Calculated properties

Crystal  Symmetry  Functional  Result  expt.
YRhIrSi2  No. 129  PBE  formation enthalpy -1.10 eV per atom  -
sodium metasilicate  No. 12  r2SCAN  V/N 9.5 Å3/atom  Na2SiO3 (Cmc21): volume 12.58 Å³/atom (diffraction)